First-principles data

1. tetragonal AgCuGa2Se4 (I-4): DFT-r2SCAN energy of formation -0.5 eV per atom
2. RbCu3Te2 (C2/m): r²SCAN+rVV10 energy of formation -0.4 eV per atom
3. trigonal Zr8F (P-3m1), without spin polarization: DFT-r2SCAN calculated band gap 0.0 eV
4. Nd6OsTe2 (P-62m), (10-10) surface: DFT-r2SCAN work function 2.8 eV
5. anti-Th3P4-type Gd4Sb3, (211)-oriented surface: r²SCAN+rVV10 surface energy 1.2 J/m²
6. ilmenite sodium bismuthate (R-3): DFT-r2SCAN density-of-states mass of the electrons 0.40 mₑ, density-of-states mass of the holes 26.77 mₑ, electrons' least distance to the next band, among the states near their edge 2.20 eV, electron mass in the lightest direction 0.38 mₑ, electron mass in the heaviest direction 0.51 mₑ, distance from the electrons' edge to the other spin's 0.00 eV
7. orthorhombic Na2CdGeS4 (Pmn21): DFT-HSE06 calculated band gap 2.9 eV
8. tetragonal CuHg2GaTe4 (I-42m), neutral Cu vacancy: r²SCAN+rVV10 change of the net moment by a vacancy 0.00 μB
9. cubic InGa3Sb4 (P-43m): HSE06+D3 energy of formation -0.2 eV per atom
10. polar orthorhombic zirconia, (110)-oriented surface: r²SCAN+rVV10 surface energy 1.9 J/m² [experiment: ZrO2 (amorphous): mean surface energy 0.7 J/m² (surface enthalpy, derived from calorimetric data)]
11. tetragonal KBaMg2Si2 (P4mm): DFT-r2SCAN net moment 0.0 μB per atom
12. cubic W31Zn (Fm-3m), (110)-oriented surface: DFT-r2SCAN surface energy 3.4 J/m²
13. rhombohedral MnFe3Si4 (R3): DFT-r2SCAN net moment 0.6 μB per atom
14. orthorhombic Sc4Ga3Si (Pmm2): DFT-r2SCAN energy of formation -0.7 eV per atom
15. Ag8In8NTe15 (C2): HSEsol density 6.19 g/cm³, energy above competing phases 88 meV/atom
16. rock salt holmium bismuthide: DFT-HSE06 (remark: 4f levels left out) calculated band gap 0.0 eV [experiment: band gap 0 eV (metallic, no gap)]
17. triclinic CsSb2S4 (P-1): r²SCAN+rVV10 volume 28 Å³ per atom
18. orthorhombic WMo (Cmmm), (001)-oriented surface: BEEF-vdW, on RPBE's structures adsorption energy of O by BEEF-vdW -1.75 eV, adsorption energy of N by BEEF-vdW -1.73 eV, adsorption energy of N less that of O by BEEF-vdW 0.02 eV
19. orthorhombic Tb3NbO7 (Cmcm), (201)-oriented surface: DFT-r2SCAN (remark: a learned potential puts a cut that couldn't be used 0.23 J/m² lower; the crystal distorts in a learned potential; 4f levels left out) semilocal electron affinity 3.60 eV, semilocal ionisation energy 6.85 eV
20. Pd3P (Pnma), (111) surface: DFT-r2SCAN work function 4.8 eV
21. cubic Ir7In (Fm-3m), (110)-oriented surface: DFT-r2SCAN surface energy 2.3 J/m²
22. CsKSn2O3 (R-3m): HSE06+D3 calculated band gap 1.6 eV
23. tetragonal Be36Ge(CN2)35N2 (I-42m): DFT-HSE06 calculated band gap 4.4 eV
24. monoclinic Cu2SiSe3 (Cc): r²SCANh calculated band gap 1.4 eV
25. cadmium thiogallate (CdGa2S4), neutral S vacancy: DFT-HSE06 change of the net moment by a vacancy 0.00 μB
26. rhombohedral calcium hafnate (CaHfO3) (R-3): DFT-r2SCAN electronic permittivity by r2SCAN 3.69
27. tetragonal yttrium orthovanadate (YVO4) (I41/amd): r²SCAN, of the electrons alone, at long wavelengths refractive index 1.991, birefringence 0.189 [experiment: refractive index 1.98 (zircon type, at 589 nm, synthetic), size of the birefringence 0.2225 (single crystal, at 633 nm, 298 K)]
28. BeGeSb2 (I-42d): r²SCAN+rVV10 density 5.38 g/cm³, energy above competing phases 15 meV/atom, cohesive energy 3.37 eV/atom
29. tetragonal Be15AlSi16As32 (I-4): DFT-r2SCAN bulk modulus 83 GPa
30. Y2Ga3Al3(BO3)8 (P1): DFT-HSE06 net moment 0.0 μB per atom
31. orthorhombic HfNiBi (Pmma), (001)-oriented surface, without spin polarization: DFT-r2SCAN work function 4.2 eV
32. cubic cesium aluminate (CsAlO2) (Fd-3m): r²SCAN+rVV10 energy of formation -2.8 eV per atom